Computed values

Formula; Symmetry; System; Theory; Result; experiment
TiMnPt₂ (212); P4/mmm; -; r2SCAN meta-GGA; surface formation energy 1.96 J/m^2; -
ZnIn₂Te₄ (zinc indium telluride); I4̄; -; HSE06 hybrid DFT; "calculated minimum direct band gap 1.73 eV; calculated E_gap with SO coupling 1.42 eV"; smallest direct gap 1.87 eV (reflectivity), band gap 1.4 eV (roughly, a direct gap, at an unstated temperature, by optical absorption)
HfCoGe; Pnma; -; r2SCAN meta-GGA; "modulus of rigidity (G) 78 GPa; elastic modulus (E) 202 GPa"; -
AlB2-type ScB2; P6/mmm; -; r2SCAN meta-GGA; total magnetic moment per atom 0.00 Bohr magnetons per atom; -
MgHgSe2; I-42d; -; r2SCAN+rVV10; ΔHf -0.83 eV per atom; -
Pt3Se4; R-3m; -; rev-vdW-DF2; "crystallographic density Dx 10.63 g cm⁻³; energy relative to competing phases 11 meV per atom; density of states at the Fermi level 0.34 per eV per atom"; -
TaVNi (111); Amm2; NSP calculation; r2SCAN meta-GGA; surface formation energy 2.96 J/m^2; -
SrCu₂Ga (112̄6); R3̄m; -; r2SCAN meta-GGA; E_vac − EF 3.25 eV; -
Y3GeSe2; Immm; (105) surface; r2SCAN meta-GGA; E_vac − EF 2.91 eV; -
Nb4Fe3; P6/mmm; -; r2SCAN meta-GGA; total magnetic moment per atom 0.77 Bohr magnetons per atom; -
γ-cuprous iodide; F4̄3m; -; the RPA on formation and cohesion (on r2SCAN's orbitals); "E_coh (RPA) 2.54 eV per atom; RPA energy of formation ΔEf -0.325 eV per atom"; cohesive energy 2.65 eV per atom, formation enthalpy -67.8 kJ/mol (298.15 K)
Cs₂BeO₂; P2₁/c; ion: Cs, by: vacancy, directions: 1; r2SCAN (on a learned potential's structures, which DFT didn't relax again where its forces were small, with any size correction from that potential's own relaxations); Cs vacancy migration barrier along the lowest-energy path 0.19 eV; -